Calculated properties

Calculations on WFe₆Ir (space group P4/mmm, tetragonal) with DFT (PBEsol) yield a net magnetic moment μ of 1.6 μB per atom.
Calculations on CdClI (space group P2₁/m, monoclinic) (+3.6% [001] uniaxial strain) with HSE06+D3 (remark: doubtful) yield a directional harmonic mean hole mass ⟨1/mh*⟩⁻¹ of 0.683 m_0.
Calculations on RuRh₂Al₃ (space group P3̄m1, trigonal) with hybrid DFT (HSE06) yield a density of states within about 0.2 eV of the Fermi energy of 0.163 states/eV per atom.
With DFT (r2SCAN), we obtain for Al₂Zr₂TeSe (space group P4mm, tetragonal) (under biaxial strain of -1% in the (110) plane) a R(589 nm) of 58.05 %, a n at 589 nm of 2.622, an optical constant k at λ = 589 nm of 3.447, a n at 193 nm of 1.568 and an optical constant k at λ = 193 nm of 2.387.
With PET-OMAD-S (machine-learned potential), we obtain for Cd₃Hg₂Se₅ (space group Imm2, orthorhombic) a mean atomic volume of 28 A^3/atom.
With hybrid DFT (HSE06), we obtain for K₄CuAgSbBi (space group Cm, monoclinic) a calculated Eg of 1.5 eV.
With EAM (force field), we obtain for Ni₂AuAl₅ (space group P2, monoclinic) a VRH shear modulus G of 37.22 GPa, a Young's modulus E in the Hill approximation of 99.44 GPa, a Poisson's ratio νH in the Hill approximation of 0.336, a longitudinal sound speed in the polycrystalline material of 4.997 km/s, a transverse acoustic velocity vT in polycrystalline form of 2.484 km/s and a Debye characteristic temperature from elastic data of 333.1 K.
With DFT (r2SCAN), we obtain for CoPt₂Fe (space group P4/mmm, tetragonal) a mean atomic volume of 14 A^3/atom.
With HSE06+D3, we obtain for C₆H₄N₂O (space group P2₁/c, monoclinic) (at 1 GPa) a lattice constant a of 7.686 Å, a cell parameter along the b axis of 5.881 Å, a lattice parameter c of 11.27 Å, a crystallographic density Dx of 1.566 g cm⁻³, an average nearest-neighbor distance of 1.147 Å and a shortest O–X distance (X in the first shell) of 1.284 Å. As measured, C6H4N2O (P21/c) has a = 7.874, b = 6.058, c = 11.628 Å (single crystal, 295 K, single-crystal X-ray diffraction, on the paper's own axes).
Calculations on titanium nitride bromide (space group R3̄m, rhombohedral) with r2SCAN+D3(BJ) yield a directional harmonic mean hole mass ⟨1/mh*⟩⁻¹ of 1.096 m_0.
Calculations on Hf₄CuNi₃Ge₈ (space group I4̄2m, tetragonal) (keeping the Hf₄CuAg₃Ge₈ lattice) with DFT (PBEsol) yield a calculated Eg of 0.0 eV.
Calculations on CdHgSSe (space group I4̄m2, tetragonal) with revTPSS (remark: doubtful: it includes the strain energy of another functional's geometry) yield an energy per atom referenced to the Pmm2 atomic arrangement of -0.804 meV/atom.
Calculations on Hf₃Mn₂Pd (space group P4/mmm, tetragonal) with BEEF-vdW (remark: doubtful: it includes the strain energy of another functional's geometry) yield a formation energy per atom of -0.4 eV/atom.
With PET-OMat-S (machine-learned potential), we obtain for GaInPAs (space group Pmm2, orthorhombic) a mean atomic volume of 25 A^3/atom.
With DFT (PBEsol), we obtain for Co₂NiAl (space group P4/mmm, tetragonal) (remark: without LO-TO splitting) a highest-frequency Γ mode without LO–TO splitting of 357 1/cm.
With EAM (force field), we obtain for Ta7W (space group Cmmm) (-1% uniaxial strain along [100]) a mean atomic volume of 18 A^3/atom.
Calculations on Ti₃Co₂PtSi₃ (space group Cm, monoclinic) (uniaxially strained by +3% along [001], zero transverse strain) with DFT (r2SCAN) yield a density of states within about 0.2 eV of the Fermi energy of 0.675 states/eV per atom, a strain energy Es of 8.575 meV/atom and a longitudinal stress in uniaxial tension (+) or compression (−) of 6.381 GPa.
Calculations on MgYAg2 (space group P4/mmm) with DFT (PBEsol) yield a bulk modulus B0 of 70 GPa.
Calculations on Zn₃HgCd₆S₂Te₈ (space group P1, triclinic) with MACE-MPA-0 (machine-learned potential) yield a formation energy per atom of -0.5 eV/atom.
Calculations on AuPTe2 (space group Pm) with r2SCAN+D3(BJ) yield a mean atomic volume of 28 A^3/atom.
Calculations on CdSn₃O₄ (space group I4mm, tetragonal) (at 6 GPa) with rVV10 yield a calculated smallest direct gap of 1.156 eV.
With DFT (PBEsol), we obtain for MgBeGe₂P₄ (space group I4̄, tetragonal) a formation energy per atom of -0.2 eV/atom.
With DFT (PBEsol), we obtain for Cd3MgS2Te2 (space group Pmm2) (+0.8% biaxial strain in the (100) plane) a directional harmonic mean hole mass ⟨1/mh*⟩⁻¹ of 0.261 m_0, a strain energy Es of 0.720 meV/atom and a mean in-plane stress σ∥ (positive = tensile) of 0.590 GPa.
With GFN1-xTB (tight binding), we obtain for CdPb₄Te₅ (space group I4/mmm, tetragonal) a bulk modulus B0 of 80 GPa.
With rSCAN, we obtain for Heusler MnCo₂Sn a density of states within about 0.2 eV of the Fermi energy of 0.398 states/eV per atom, a mean Fermi velocity ⟨vF⟩ of 5.159 10⁵ m/s, an electron spin polarization in an energy window around EF of 27.34 % and a largest single-site spin moment (m_max) of 3.440 μB. Measurements on it find an ordered moment of 3.6 μB (L2_1, for Mn).
Calculations on Pt₅CuAl₄ (space group P4/mmm, tetragonal) (keeping the Ni₅CuAl₄ lattice) with LAK yield a density of states within about 0.2 eV of the Fermi energy of 0.309 states/eV per atom.
Calculations on NaLaIn₂I₆ (space group R3, rhombohedral) (-4.5% [0001] uniaxial strain) with DFT (PBEsol) yield a calculated smallest direct gap of 2.451 eV.
Calculations on MgBeZn₄S₆ (space group Cm, monoclinic) (+2% [100] uniaxial strain) with hybrid DFT (HSE06) yield an average electron effective mass of 0.24 m_0.
Calculations on CoPt₆Cu₅ (space group Immm, orthorhombic) with DFT (r2SCAN) yield a net magnetic moment μ of 0.3 μB per atom.
Calculations on strontium hexafluoroplumbate (space group R3̄, rhombohedral) with SevenNet-0 (machine-learned potential) (remark: without LO-TO splitting) yield a highest-frequency Γ mode without LO–TO splitting of 510 1/cm.
With DFT (r2SCAN), we obtain for Ru₄NiCu₃Al₈ (space group Amm2, orthorhombic) (under biaxial strain of -1% in the (010) plane) a maximum distance from Ru to its first-shell neighbors of 3.031 Å and an out-of-plane strain ε⊥ for the (010) orientation of 0.892 %.
With hybrid DFT (HSE06), we obtain for AgBSe₂ (space group I4̄2d, tetragonal) a mean atomic volume of 19 A^3/atom.